Simulation summary

- LiPbAlP₂ (Pmmm, no. 47): PET-OMAD-S (machine-learned potential) (remark: doubtful: it relaxed to a cell whose proportions differ from the given one's by over 8%; without LO-TO splitting) highest optical phonon frequency at Γ 451 cm-1
- 4H-SiC (P6₃mc, no. 186), -2.4% biaxial strain parallel to (0001), zero out-of-plane strain: DFT (PBEsol) (remark: without LO-TO splitting) highest optical phonon frequency at Γ 941 cm-1 [experiment: unstrained SiC (3-layer polytype, F-43m): highest zone-centre phonon 795 cm⁻¹ (Raman)]